Simulation summary

## CuGaSSe (No. 156), -0.75% uniaxial strain parallel to [0001]
PBEsol results
unit-cell parameter a: 3.861 Å
c-axis lattice parameter: 6.256 Å
ρ: 5.023 g cm⁻³
avg. NN distance r_NN: 2.294 Å
minimum first-shell distance around Se: 2.337 Å
longest Se bond length in the first coordination shell: 2.341 Å

## vanadium niobium nitride VNb3N4 (No. 166)
PBE results
unit-cell parameter a: 3.076 Å
c-axis lattice parameter: 30.15 Å
ρ: 7.776 g cm⁻³
avg. NN distance r_NN: 2.164 Å
minimum first-shell distance around V: 2.108 Å
longest V bond length in the first coordination shell: 2.108 Å

## hexagonal FeTe (No. 194)
rev-vdW-DF2 results
unit-cell parameter a: 4.069 Å
c-axis lattice parameter: 5.032 Å
ρ: 8.442 g cm⁻³
avg. NN distance r_NN: 2.591 Å
shortest Fe nearest-neighbor distance: 2.516 Å
observed: a = 3.808, c = 5.662 Å (NiAs type); FeTe (P4/nmm): density = 6.8 g/cm³

## cesium sodium iron fluoride Cs2NaFe3F12 (No. 12)
PBE+U results
unit-cell parameter a: 13.13 Å
lattice parameter b: 7.587 Å
c-axis lattice parameter: 7.608 Å
interaxial angle β in the conventional cell: 125.1 degrees

## LaCrGe3 (P63/mmc)
PBE results
unit-cell parameter a: 6.211 Å
c-axis lattice parameter: 5.756 Å
ρ: 7.060 g cm⁻³
avg. NN distance r_NN: 2.634 Å
minimum first-shell distance around Cr: 2.513 Å
longest Cr bond length in the first coordination shell: 2.513 Å
observed: a = 6.2, c = 5.766 Å (single crystal, 295 K, single-crystal X-ray diffraction)

## In5P2Sb3 (No. 160)
PBEsol results
unit-cell parameter a: 4.428 Å
c-axis lattice parameter: 54.40 Å
ρ: 5.399 g cm⁻³
avg. NN distance r_NN: 2.670 Å
minimum first-shell distance around In: 2.541 Å
longest In bond length in the first coordination shell: 2.832 Å

## zirconium niobium nitride ZrNb7N8 (No. 12), (010)-plane biaxial strain: +1%
PBE results
unit-cell parameter a: 20.96 Å
lattice parameter b: 3.090 Å
c-axis lattice parameter: 5.518 Å
ρ: 7.981 g cm⁻³
avg. NN distance r_NN: 2.204 Å
minimum first-shell distance around N: 2.189 Å

## titanium bromide TiBr3, two-dimensional (2D) nanosheet, uniaxial strain of -0.75% parallel to the shortest primitive vector
PBEsol results
unit-cell parameter a: 6.175 Å
lattice parameter b: 10.95 Å
avg. NN distance r_NN: 2.525 Å
out-of-plane distance between the outermost atoms: 3.096 Å
minimum first-shell distance around Br: 2.505 Å
longest Br bond length in the first coordination shell: 2.584 Å